Simulation summary

Q: What does DFT (r2SCAN) give for Sn2Ge2SSe3 (space group Pm) ((001) in-plane biaxial strain of -3%, no out-of-plane cell relaxation) (remark: doubtful: the gap is so narrow that the bands may be crossed or inverted)?
A: The calculated band-gap energy is 0.14 eV.

Task: estimate the DFT (PBEsol) result for WMoP3N (space group Cm).
Answer: calculated band-gap energy 0.00 eV

Task: estimate the LAK result for Zr4Al3 (space group P6/mmm) ((0001) biaxial strain, ε = -2.4%).
Answer: calculated band-gap energy 0.00 eV
Measurements on unstrained Zr4Al3 (P6/mmm) find a band gap of 0 eV (metallic, no gap).

Q: What does hybrid DFT (HSE06) give for a two-dimensional crystal of PtTe2?
A: The calculated band-gap energy is 1.13 eV.

Q: What does DFT (PBE) give for Eu3CdO4 (space group Pm-3m)?
A: The calculated band-gap energy is 0.00 eV.

Task: estimate the WC result for a two-dimensional crystal of ordered Hf0.5Ti0.5S2 (biaxially strained in plane by +3%).
Answer: calculated band-gap energy 0.64 eV

Q: What does HSEsol give for Al2B2N3Sb (space group P-6m2)?
A: The calculated band-gap energy is 0.00 eV.

Task: estimate the rSCAN result for V2SSe2 (space group P-3m1).
Answer: calculated band-gap energy 0.00 eV

Q: What does hybrid DFT (HSE06) give for CsCdI2Br (space group Pmm2)?
A: The calculated band-gap energy is 2.29 eV.

Task: estimate the MS2 result for ordered CuS0.75Se0.25 (space group P3m1).
Answer: calculated band-gap energy 0.00 eV

Task: estimate the DFT (PBE) result for Co3Ni2Si10 (space group I4/mmm) ((110) in-plane biaxial strain of -2.4%, no out-of-plane cell relaxation).
Answer: calculated band-gap energy 0.00 eV

Task: estimate the HSE06@PBE result for MgZn2O3 (space group P6_3mc) (under 12 GPa).
Answer: calculated band-gap energy 3.42 eV
Experimentally, MgZn2O3 (alloy, P63mc) has a band gap of 3.99 eV (film, optical transmission).

Task: estimate the DFT (LDA) result for GaAs (space group F-43m) (using the GaP cell parameters).
Answer: calculated band-gap energy 1.14 eV
When unstrained GaAs (cubic, F-43m) is measured, the band gap is 1.42 eV (direct).

Q: What does DFT (r2SCAN) give for Li2TaNbO6 (space group Amm2) (+4.5% biaxial strain in the (100) plane, other dimensions held)?
A: The calculated band-gap energy is 3.89 eV.

Q: What does PBE+D3(BJ) give for Mg5Sn2O7 (space group C2/m)?
A: The calculated band-gap energy is 1.06 eV.

Task: estimate the DFT (PBEsol) result for InGa3As3Bi (space group Amm2) (at 4 GPa).
Answer: calculated band-gap energy 0.00 eV